Task: estimate the PET-OMAD-S+D3(BJ) (machine-learned potential) result for InGa3Se2S2 in P3m1 (at 4 GPa).
Answer: V/N 21 A^3/atom

Task: estimate the MACE-MPA-0 (machine-learned potential) result for Nb2AsP in Imm2 (+1% uniaxial strain along [100]).
Answer: V/N 17 A^3/atom

Q: What does DFT (r2SCAN) give for Cs2SiF6 in Fm-3m?
A: The V/N is 19 A^3/atom.
Experiment gives it a volume of 19.52 Å³/atom (diffraction).

Task: estimate the PET-OMAD-S (machine-learned potential) result for hexagonal K3Bi in P63/mmc.
Answer: V/N 44 A^3/atom
As measured, K3Bi (P63/mmc) has a volume of 45.17 Å³/atom (diffraction).

Task: estimate the optB88-vdW result for MoSSe in P-6m2.
Answer: V/N 20 A^3/atom

Q: What does DFT-PBE give for FePt2 in P-3m1?
A: The V/N is 15 A^3/atom.

Task: estimate the PET-OMat-S (machine-learned potential) result for HfSi2 in P6422.
Answer: V/N 16 A^3/atom
As measured, HfSi2 (Cmcm) has a volume of 16.23 Å³/atom (diffraction).

Task: estimate the PET-MAD-S 1.6 (machine-learned potential) result for BaSrTiSnO6 in F-43m (-1.5% biaxial strain in the (001) plane).
Answer: V/N 13 A^3/atom

Q: What does DFT (LDA) give for CuSbH4 in Cmmm?
A: The V/N is 10 A^3/atom.

Task: estimate the DFT-PBE result for ilmenite-type MnNiO3 in R-3 (+4.5% uniaxial strain along [1-100]) (remark: not the ground state).
Answer: V/N 10 A^3/atom

Q: What does DFT-PBE give for Ga5AlP6 in P3m1?
A: The V/N is 21 A^3/atom.

Task: estimate the GFN1-xTB (tight binding) result for beta-Sn in I41/amd.
Answer: V/N 22 A^3/atom
Experiment gives Sn (I41/amd) a volume of 27.05 Å³/atom (diffraction).

Task: estimate the DFT (r2SCAN) result for Ta in Im-3m.
Answer: V/N 18 A^3/atom
In the lab, it shows a volume of 18.06 Å³/atom (diffraction).

Task: estimate the DFT-PBEsol result for zinc-blende ZnS in F-43m.
Answer: V/N 19 A^3/atom
As measured, it has a volume of 20.51 Å³/atom (diffraction).

Task: estimate the DFT (LDA) result for Tl2Ba2CuO6 in I4/mmm (+1.5% biaxial strain in the (100) plane).
Answer: V/N 15 A^3/atom
In the lab, unstrained Tl2Ba2CuO6 (Cmce) shows a volume of 15.87 Å³/atom (diffraction).

Q: What does MACE-MPA-0 (machine-learned potential) give for K4ZnAsP in R3m?
A: The V/N is 36 A^3/atom.

Task: estimate the DFT-PBE result for Pt2Si in P-62m (+3.6% uniaxial strain along [0001]).
Answer: V/N 15 A^3/atom
Experimentally, unstrained Pt2Si (I4/mmm) has a volume of 15.49 Å³/atom (diffraction).

Task: estimate the PET-OMat-S (machine-learned potential) result for Pb2FeTaO6 in P4/mmm (+1.6% biaxial strain in the (001) plane) (remark: not the ground state).
Answer: V/N 13 A^3/atom

Q: What does DFT-PBE give for RbI in P63/mmc (at 1 GPa)?
A: The V/N is 48 A^3/atom.
In the lab, RbI (Fm-3m) at ambient pressure shows a volume of 49.47 Å³/atom (diffraction).

Task: estimate the SevenNet-0 (machine-learned potential) result for WMoN2 in P3m1 (-0.75% biaxial strain in the (11-20) plane).
Answer: V/N 12 A^3/atom

Q: What does PBEsol+D3 give for In2NP in Cm?
A: The V/N is 20 A^3/atom.

Q: What does PET-OMAD-S (machine-learned potential) give for Hf6CoBi2 in P-62m (-3% biaxial strain in the (0001) plane)?
A: The V/N is 20 A^3/atom.

Task: estimate the DFT-PBEsol result for WMoO6 in P4mm.
Answer: V/N 14 A^3/atom

Q: What does DFT-PBE give for Pb2SSe in R-3m (started as R-3m)?
A: The V/N is 28 A^3/atom.

Task: estimate the rev-vdW-DF2 result for Si4C3Ge in R3m.
Answer: V/N 13 A^3/atom

Task: estimate the r2SCAN+D3(BJ) result for Sn2SSe3 in P-3m1 (P-3m1 order with 12% unlike pairs).
Answer: V/N 25 A^3/atom

Task: estimate the rev-vdW-DF2 result for CoI2 in P-3m1.
Answer: V/N 27 A^3/atom

Q: What does DFT (LDA) give for HfSnO4 in Cmmm (-0.75% biaxial strain in the (001) plane)?
A: The V/N is 12 A^3/atom.

Q: What does DFT-PBE give for TiGe in F-43m?
A: The V/N is 25 A^3/atom.

Task: estimate the r2SCAN+D4 result for zinc-blende GaBi.
Answer: V/N 32 A^3/atom

Q: What does DFT (r2SCAN) give for Au3In2 in P-3m1 (+2% biaxial strain in the (0001) plane)?
A: The V/N is 22 A^3/atom.

Task: estimate the PET-OMAD-S (machine-learned potential) result for LiLaBi2O7 in I-4m2.
Answer: V/N 15 A^3/atom